{"formula": "Zr2CoCuGe2", "sg": "P3m1", "xc": "r²SCAN+rVV10", "average volume per atom [Å3/atom]": 16}
{"formula": "SmBiO2Br2", "sg": "P4mm, no. 99", "xc": "r²SCAN+rVV10", "average volume per atom [Å3/atom]": 20}
{"formula": "HfZn", "sg": "Pm-3m", "xc": "r²SCAN", "average volume per atom [Å3/atom]": 18}
{"formula": "Cu2VO3(AsO4)", "sg": "Cm, no. 8", "xc": "r²SCAN+U+rVV10", "average volume per atom [Å3/atom]": 12}
{"formula": "CuAl3As2Se2", "sg": "P-4m2, no. 115", "xc": "r²SCAN", "average volume per atom [Å3/atom]": 22}
{"formula": "AgZnInTe3", "sg": "Cm, no. 8", "xc": "r²SCAN", "average volume per atom [Å3/atom]": 32}
{"formula": "Mg7Ni16GaO32", "sg": "I-42m, no. 121", "xc": "r²SCAN+U", "average volume per atom [Å3/atom]": 10}
{"formula": "La3Zn2Sn2", "sg": "Immm, no. 71", "xc": "GGA-PBEsol", "average volume per atom [Å3/atom]": 27}
{"formula": "ordered Mg0.6Cd0.4Te", "sg": "R3m, no. 160", "xc": "r²SCAN+rVV10", "average volume per atom [Å3/atom]": 34}
{"formula": "Zr2O", "sg": "P-31m, no. 162", "xc": "r²SCAN", "average volume per atom [Å3/atom]": 16}
{"formula": "BiAsTe3", "sg": "P21/m", "xc": "r²SCAN+rVV10", "average volume per atom [Å3/atom]": 33}
{"formula": "CaZn2In", "sg": "P6_3/mmc, no. 194", "xc": "r²SCAN", "average volume per atom [Å3/atom]": 22}
{"formula": "Rh34SiS30", "sg": "Pm-3m, no. 221", "case": "non-spin-polarized", "xc": "r²SCAN", "average volume per atom [Å3/atom]": 15}
{"formula": "Hf3Zr2Ge3", "sg": "P6_3/mcm, no. 193", "xc": "r²SCAN", "average volume per atom [Å3/atom]": 19}
{"formula": "Tb6C3Se2", "sg": "C2/m, no. 12", "xc": "r²SCAN", "average volume per atom [Å3/atom]": 22}
{"formula": "Ta3Al", "sg": "Cmcm, no. 63", "xc": "r²SCAN", "average volume per atom [Å3/atom]": 17}
{"formula": "MgAg2In", "sg": "Fm-3m, no. 225", "xc": "r²SCAN", "average volume per atom [Å3/atom]": 19}
{"formula": "Sc2RuAl3", "sg": "P6_3/mmc, no. 194", "xc": "r²SCAN", "average volume per atom [Å3/atom]": 17}
{"formula": "NaCuTiS3", "sg": "Pnma, no. 62", "xc": "r²SCANh", "average volume per atom [Å3/atom]": 18}
{"formula": "NdAlGe2O7", "sg": "P21/c", "xc": "HSE", "average volume per atom [Å3/atom]": 12}
{"formula": "Ruddlesden-Popper Eu2TiO4", "xc": "r²SCAN", "average volume per atom [Å3/atom]": 13}
{"formula": "MgIrB", "sg": "P6_222, no. 180", "xc": "r²SCAN+rVV10", "average volume per atom [Å3/atom]": 13}
{"formula": "B1 calcium telluride", "xc": "HSE06+D3", "average volume per atom [Å3/atom]": 30, "lab value": "volume 31.93 Å³/atom (diffraction)"}
{"formula": "Zr5TaC6", "sg": "C2/m", "xc": "r²SCAN", "average volume per atom [Å3/atom]": 13}